{"formula": "CdHg3S2Te2", "sg": "R3m, #160", "xc": "LDA", "ΔHf [eV atom⁻¹]": -0.20}
{"formula": "Na2CdSTe", "sg": "P3m1, #156", "xc": "GGA-PBEsol", "remark": "without LO-TO splitting", "highest optical phonon frequency at Γ [cm⁻¹]": 252}
{"formula": "Rb4Pd2AsP3", "sg": "Pm", "xc": "MACE-MPA-0 (machine-learned potential)", "transverse wave speed cT in a polycrystalline solid [km s⁻¹]": 1.683, "Debye temperature from elastic wave velocities [K]": 179.5}
{"formula": "LaYLuAlO6", "sg": "R3, #146", "xc": "r²SCAN", "total (electronic + ionic) dielectric constant": 22.7}
{"formula": "Mg2Cd2HgTe5", "sg": "R3m, #160", "case": "under 1.5 GPa pressure", "xc": "DD-RSH-CAM+SOC", "calculated Eg (direct) [eV]": 1.445}
{"formula": "NbCuAl", "sg": "P4/nmm, #129", "xc": "MACE-MPA-0 (machine-learned potential)", "bulk modulus [GPa]": 118}
{"formula": "Al5C3N", "sg": "P6_3mc, #186", "case": "-3% biaxial strain parallel to (10-10)", "xc": "PET-MAD-S 1.6 (machine-learned potential)", "V/N [Å^3/atom]": 10.8, "expt.": "unstrained Al5C3N (P63mc): volume 11.22 Å³/atom (diffraction)"}
{"formula": "Fr2NaGaCl5F", "sg": "I4mm, #107", "case": "shear strain of +3.6% between the [110] and [001] directions", "xc": "GGA-PBEsol", "remark": "without LO-TO splitting", "highest optical phonon frequency at Γ [cm⁻¹]": 439}
{"formula": "Hf2V3Pt", "sg": "R-3m", "xc": "PET-OMAD-S (machine-learned potential)", "V/N [Å^3/atom]": 15.9}
{"formula": "NiIn6", "sg": "P4/mmm, #123", "xc": "BEEF-vdW", "ΔHf [eV atom⁻¹]": 0.01}
{"formula": "Nb4NiRu", "sg": "P2/m, #10", "xc": "r²SCAN+rVV10", "density of states N(E) averaged over approximately EF ± 0.4 eV [states/eV per atom]": 1.016}
{"formula": "α-SnS", "case": "(010) biaxial strain, ε∥ = -3.6%, ε⊥ = 0", "xc": "WC", "calculated electronic band gap [eV]": 0.66, "expt.": "unstrained SnS (orthorhombic, Pnma): band gap 1.08 eV (single crystal, 300 K, indirect, optical absorption)"}